DFT results

- GeO2 [C2221]: PBE+U electron effective mass 0.76 m0
- Na5NiSO2 [P4/mmm], -1% biaxial strain in the (100) plane: MACE-MPA-0 (machine-learned potential) atomic volume 19.5 Å3/atom; vs lab value: unstrained Na5NiSO2 (P4/mmm): volume = 18.99 Å³/atom (diffraction)
- 2H-InAs, [1-100] axis strained uniaxially by +1%: GGA-PBE (remark: without LO-TO splitting) ω_max(Γ) 200 1/cm; vs lab value: InAs (P63mc): highest zone-centre phonon = 217.2 cm⁻¹ (nanostructure, 78 K, Raman scattering)
- ScGa2AlO6 [R3], 54% unlike-species pairs, R3 ordering: revPBE (remark: doubtful) orientationally averaged effective hole mass (harmonic average) 2.215 m0
- Sr2TiSnO6 [P4/mmm]: GGA-PBE (remark: doubtful) orientationally averaged effective hole mass (harmonic average) 1.123 m0
- zinc-blende BeSe [F-43m]: GGA-PBEsol atomic volume 16.9 Å3/atom
- GaAl2As2Bi [P3m1], fixed GaAl2As2Sb cell: GGA-PBEsol incompressibility 66 GPa
- GeSiC2 [P-6m2]: r2SCAN+D3(BJ) electron effective mass 0.46 m0
- MgZnO2 [P3m1], (10-10) biaxial strain, ε = +1%: rigid-ion Morse (force field) strain energy per atom 0.996 meV atom⁻¹, avg. in-plane stress (+ = tension) 1.357 GPa
- TaNbO5 [I4mm]: HSE06@PBE calculated direct band gap 3.175 eV
- wurtzite AlAs: GGA-PBE (remark: without LO-TO splitting) ω_max(Γ) 349 1/cm; vs lab value: AlAs (zinc blende, F-43m): highest zone-centre phonon = 363 cm⁻¹ (Raman)
- AgHgAsS3 [Cc], (001) biaxial strain, ε = +1%: GGA-PBE atomic volume 23.9 Å3/atom; vs lab value: unstrained AgHgAsS3 (Cc): volume = 21.86 Å³/atom (diffraction)
- Zr3Mo2VN6 [P3m1]: SevenNet-l3i5 (machine-learned potential) G_Hill 90.25 GPa, isotropic Young's modulus in the Voigt–Reuss–Hill (VRH) scheme 245.7 GPa, elastic stiffness c11 387.3 GPa, elastic stiffness c12 222.7 GPa, elastic stiffness c13 225.9 GPa, elastic stiffness c33 576.1 GPa
- CuFeC2O6 [R-3]: PET-OMat-S (machine-learned potential) atomic volume 9.8 Å3/atom
- anatase HfO2 [I4_1/amd], shear strain of +3.6% between the [110] and [001] directions: GGA-PBEsol strain energy per atom 1.511 meV atom⁻¹, tangential stress 0.986 GPa
- MnFe2Pd4Ni5 [Pmm2], (001) biaxial strain, ε = -1%: DFT-LDA density of states within about 0.4 eV of the Fermi energy 0.998 states/eV per atom, spin polarisation near the Fermi level -34.03 %, maximum local spin moment 3.331 Bohr magnetons
- Zn4S3Se [P3m1], (0001) biaxial strain, ε = +1.5%: Stillinger-Weber (force field) strain energy per atom 3.589 meV atom⁻¹, avg. in-plane stress (+ = tension) 1.885 GPa
- Pt3S4Se2 [P-3m1]: rVV10 (remark: doubtful: the gap is so narrow that the bands may be crossed or inverted) calculated band-gap energy 0.02 eV
- Rb2SnBrClI4 [I4mm], on the lattice of Cs2SnBrClI4: r²SCAN calculated band-gap energy 0.76 eV
- Ba2TaHfO6 [P4/mmm]: GGA-PBEsol density of states within about 0.2 eV of the Fermi energy 0.197 states/eV per atom
- Si4C3Ge [P-4m2]: DFT-LDA density of states within about 0.2 eV of the Fermi energy 0.176 states/eV per atom
- monoclinic WO3 [P2_1/c]: GGA-PBEsol (remark: doubtful: it includes the strain energy of another functional's geometry) heat of formation -2.18 eV atom⁻¹; vs lab value: formation enthalpy = -840 kJ/mol (yellow, 298 K)
- 24R-SiC, [1-100] axis strained uniaxially by +2.4%: GGA-PBE strain energy per atom 8.355 meV atom⁻¹, uniaxial stress σ (positive in tension) 10.62 GPa
- L12 CuNi3, at a pressure of 2 GPa: MACE-MPA-0 (machine-learned potential) lowest zone-center optical phonon frequency (negative if imaginary) 180.8 1/cm
- GaAlSb2 [Cm], [001] axis strained uniaxially by -0.8%: DFT-LDA d_max from Ga to its first coordination shell 2.632 Å, average transverse strain 0.244 %
- YScAlN3 [P3m1], [1-100] axis strained uniaxially by -2.4%: GW (G0W0 from LDA) calculated direct band gap 2.324 eV
- PdPt2Co3O6 [C2/m]: DFT-LDA (remark: doubtful) density of states within about 0.4 eV of the Fermi energy 0.324 states/eV per atom
- Ga2AlAs3 [Cm], [100] axis strained uniaxially by -1.5%: MACE-MPA-0 (machine-learned potential) strain energy per atom 1.588 meV atom⁻¹, uniaxial stress σ (positive in tension) -1.439 GPa
- ScInGa2O6 [P3m1]: GGA-PBE electron effective mass 0.24 m0
- InGaO3 [R3c]: MACE-MPA-0 (machine-learned potential) atomic volume 11.4 Å3/atom; vs lab value: InGaO3 (P63/mmc): volume = 11.42 Å³/atom (diffraction)
- SrLaFeTiO6 [F-43m]: GGA-PBEsol unit-cell parameter a 7.639 Å, D_calc 6.352 g/cm3, average nearest-neighbor distance 2.053 Å, shortest Sr–neighbor distance in the first coordination shell 2.701 Å, d_max from Sr to its first coordination shell 2.701 Å
- W2MoS6, ultrathin sheet, uniaxial ε = +4.8% along the shortest lattice translation: GGA-PBE orientationally averaged effective hole mass (harmonic average) 2.034 m0